{"compound": "tetragonal Zn4Rh3Ni", "space_group": "P4/mmm", "system": "(110) surface plane", "method": "RPBE", "remark": "on (110), O next to Ni and Zn, H to Ni and Rh", "E_ads(dissociated H2O, adjacent fragments, RPBE) [eV]": -0.08}
{"compound": "orthorhombic TiCaO3", "observed": "volume = 11.17 Å³/atom (diffraction)", "method": "r2SCANh", "atomic volume [Å^3/atom]": 11.1}